{"formula": "Ge2S3H2", "sg": "R-3, rhombohedral", "case": "-1.5% biaxial strain in the (0001) plane", "xc": "HSE06+D3", "lattice parameter along the a axis [angstrom]": 9.701, "lattice parameter c [angstrom]": 22.02, "mass density [g/cm³]": 2.703, "average distance from each atom to its closest neighbor [angstrom]": 1.819, "smallest first-neighbour distance of hydrogen [angstrom]": 1.519, "distance from H to its farthest first-shell neighbor [angstrom]": 1.525}
{"formula": "Fe3Sn2", "sg": "R-3m, rhombohedral", "xc": "DFT-PBEsol", "lattice parameter along the a axis [angstrom]": 5.248, "lattice parameter c [angstrom]": 19.44, "mass density [g/cm³]": 8.703, "average distance from each atom to its closest neighbor [angstrom]": 2.569, "measured": "a = 5.344, c = 19.845 Å (rhombohedral)"}
{"formula": "Pt4S6SeTe", "sg": "P3m1", "xc": "r2SCAN+rVV10", "lattice parameter along the a axis [angstrom]": 3.634, "lattice parameter c [angstrom]": 20.73, "mass density [g/cm³]": 8.263, "average distance from each atom to its closest neighbor [angstrom]": 2.439}
{"formula": "Ta3ZnN", "sg": "Cmcm, orthorhombic", "xc": "DFT-r2SCAN", "lattice parameter along the a axis [angstrom]": 3.165, "b-axis length [angstrom]": 10.76, "lattice parameter c [angstrom]": 8.308, "mass density [g/cm³]": 14.61, "average distance from each atom to its closest neighbor [angstrom]": 2.259}
{"formula": "RhPt2AlGa", "sg": "Cmmm, orthorhombic", "case": "+1.2% biaxial strain in the (100) plane", "xc": "DFT-r2SCAN", "lattice parameter along the a axis [angstrom]": 2.899, "b-axis length [angstrom]": 17.02, "lattice parameter c [angstrom]": 5.998, "mass density [g/cm³]": 13.24, "average distance from each atom to its closest neighbor [angstrom]": 2.565, "smallest first-neighbour distance of aluminum [angstrom]": 2.556}
{"formula": "ScWMo4", "sg": "C2/m", "xc": "DFT-r2SCAN", "lattice parameter along the a axis [angstrom]": 10.19, "b-axis length [angstrom]": 3.176, "lattice parameter c [angstrom]": 6.384, "mass density [g/cm³]": 10.38, "average distance from each atom to its closest neighbor [angstrom]": 2.715, "lattice angle β of the conventional cell [°]": 108.4}
{"formula": "C3H20N4O10", "sg": "Fmm2, orthorhombic", "case": "at 3 GPa", "xc": "r2SCAN+D3(BJ)", "lattice parameter along the a axis [angstrom]": 6.557, "b-axis length [angstrom]": 15.51, "lattice parameter c [angstrom]": 10.43, "mass density [g/cm³]": 1.705, "average distance from each atom to its closest neighbor [angstrom]": 1.090, "smallest first-neighbour distance of oxygen [angstrom]": 0.976, "measured": "C3H20N4O10 (Fmm2): a = 7.192, b = 15.891, c = 10.491 Å (diffraction, on the paper's own axes)"}
{"formula": "rhombohedral Bi", "sg": "R-3m", "case": "-1.5% uniaxial strain along [11-20]", "xc": "DFT-r2SCAN", "lattice parameter along the a axis [angstrom]": 4.534, "lattice parameter c [angstrom]": 12.46, "mass density [g/cm³]": 9.482, "average distance from each atom to its closest neighbor [angstrom]": 3.062, "smallest first-neighbour distance of bismuth [angstrom]": 3.062, "distance from Bi to its farthest first-shell neighbor [angstrom]": 3.638, "measured": "unstrained Bi (A7, R-3m): density 9.8 g/cm³ (293 K); unstrained Bi (trigonal, R-3m): a = 4.55, c = 11.86 Å"}